DFT results

| crystal | symmetry | case | theory | remark | result | expt. |
|---|---|---|---|---|---|---|
| AgIn2AsTe2 | I-4m2, #119 | - | PET-MAD-S 1.6 (machine-learned potential) | - | lowest optical phonon at the zone centre (negative if imaginary) 30.87 cm⁻¹; mean lattice thermal conductivity at 300 K 1.945 W/(m K); lattice thermal conductivity across the c axis at 300 K 2.224 W/(m K); mean lattice thermal conductivity at 300 K with a single isotope of each element 1.952 W/(m K) | - |
| Sr3CaO4 | Cmmm | - | hybrid DFT (HSE06) | doubtful | mean electron mass 0.53 electron masses | - |
| LuAuTe2 | R-3m, #166 | - | LAK | doubtful: it includes the strain energy of another functional's geometry | energy of formation -0.92 eV per atom | - |
| KGaO2 | Pna21 | - | MACE-MPA-0+D3(BJ) (machine-learned potential) | - | shear modulus (Hill average) 29.23 GPa; Young's modulus (Hill average) 75.73 GPa; Poisson's ratio (Hill average) 0.296; longitudinal speed of sound in a polycrystal 5.185 km/s; transverse speed of sound in a polycrystal 2.793 km/s; elastic Debye temperature 371.5 K | - |
| SrTaNO2 | P4mm, #99 | - | hybrid DFT (HSE06) | doubtful: two programs disagree under PBEsol | calculated band gap 2.64 eV | SrTaNO2 (perovskite, I4/mcm): band gap = 2.2 eV |
| Au3AgZn4 | R-3m | - | DFT (LDA) | - | density of states within about 0.2 eV of the Fermi level 0.242 states/eV per atom | - |
| Y2CuZnP2O2 | P-4m2, #115 | - | hybrid DFT (HSE06) | - | lowest optical phonon at the zone centre (negative if imaginary) 56.94 cm⁻¹ | - |
| niobium(IV) selenide | P63/mmc, #194 | - | r2SCAN+D3(BJ) | - | lattice constant a 3.471 Å; lattice constant c 25.02 Å; density 6.385 g/cm³; mean distance to the nearest neighbour 2.597 Å | a = 3.44, c = 25.24 Å (4H, phase reported at Nb excess x 0.05-0.17); NbSe2 (hexagonal, high-temperature form): density = 6.46 g/cm³ |
| HfZr3C | Pm-3m, #221 | - | DFT (r2SCAN) | - | volume 19.7 Å³ per atom | - |
| CuPd2In | Fm-3m | - | DFT (r2SCAN) | - | density of states within about 0.2 eV of the Fermi level 0.381 states/eV per atom; mean Fermi velocity 8.629 10⁵ m/s | - |
| indium orthotantalate | C2/m, #12 | - | DFT-PBEsol | - | volume 14.2 Å³ per atom | InTaO4 (P2/c): volume = 11.98 Å³/atom (diffraction) |
| double perovskite strontium aluminum tantalate | Fm-3m, #225 | at 8 GPa | hybrid DFT (HSE06) | - | calculated smallest direct gap 5.267 eV | - |
| TiNbMoSi | P4mm, #99 | - | r2SCAN+rVV10 | - | volume 15.7 Å³ per atom | - |
| MgZnSi2As4 | I-4, #82 | - | DFT (LDA) | - | calculated band gap 1.18 eV | - |
| AuAg2In | P4/mmm, #123 | - | DFT (r2SCAN) | - | elastic constant C13 86.79 GPa; elastic constant C33 120.3 GPa; elastic constant C44 30.52 GPa; Poisson's ratio (Hill average) 0.399 | - |
| In3AlAs2P2 | Pmm2, #25 | - | HISS | - | highest zone-centre vibration of the computed cell 409.7 cm⁻¹; energy of mixing from In3AlP4 and In3AlAs4 in the Pmm2 structure 5.402 meV/atom | - |
| Hf2N2Se | P63/mmc, #194 | - | DFT-PBEsol | without LO-TO splitting | top optical phonon 633 cm⁻¹ | - |
| KAgB2O4 | Cm | - | hybrid DFT (HSE06) | - | calculated band gap 4.59 eV | - |
| TaMoSe2Te2 | P3m1 | +0.8% biaxial strain in the (0001) plane | rVV10 | - | volume 25.1 Å³ per atom | - |
| BaMgAu2Zn2 | P-3m1, #164 | - | DFT-PBEsol | - | lowest optical phonon at the zone centre (negative if imaginary) 51.19 cm⁻¹; resistivity from phonons at 300 K (in the basal plane) 13.40 μΩ cm; electron-phonon coupling constant λ 0.463; electrons' mean free path at 300 K 8.051 nm | - |
| LaAu4 | I4/mmm, #139 | - | hybrid DFT (HSE06) | - | volume 21.8 Å³ per atom | - |
| GeSi4 | C2/m | - | DFT-PBEsol | without LO-TO splitting | top optical phonon 496 cm⁻¹ | - |
| Rb2NaTa3O9 | P-3m1, #164 | - | r2SCAN-L | doubtful | hole mass (harmonic mean over directions) 1.574 m_e | - |
| PdCd | Pnma, #62 | - | DFT-PBEsol | - | volume 16.6 Å³ per atom | PdCd (P4/mmm): volume = 16.64 Å³/atom (diffraction) |
| SrGa6 | P4/mmm, #123 | - | DFT-PBEsol | - | density of states within about 0.2 eV of the Fermi level 0.328 states/eV per atom | - |
| Mg2TeS | Pm, #6 | - | hybrid DFT (HSE06) | - | calculated band gap 2.93 eV | - |
| CoRu3Pd4Si4 | I-42m, #121 | - | PET-OMat-S (machine-learned potential) | doubtful: the cell and its end members may not have kept one structure | energy of mixing from CoPdSi and RuPdSi in the P4/nmm structure 4.329 meV/atom | - |
| wurtzite cadmium monosulfide | - | - | PET-MAD-S 1.6 (machine-learned potential) | - | volume 25.4 Å³ per atom | volume = 25.12 Å³/atom (diffraction) |
| Rb2Li2SnO4 | C2/m, #12 | - | DFT-PBEsol | - | volume 13.5 Å³ per atom | - |
| KCuO | I4/mmm, #139 | +3% biaxial strain in the (001) plane | hybrid DFT (HSE06) | - | volume 20.9 Å³ per atom | unstrained KCuO (I4/mmm): volume = 19.82 Å³/atom (diffraction) |
| Na3TiCo2O6 | C2/m, #12 | - | LDA+U | - | net moment 0.58 μB per atom | - |
| Sn6SiC | P3m1, #156 | - | GFN1-xTB (tight binding) | - | lowest optical phonon at the zone centre (negative if imaginary) -35.51 cm⁻¹ | - |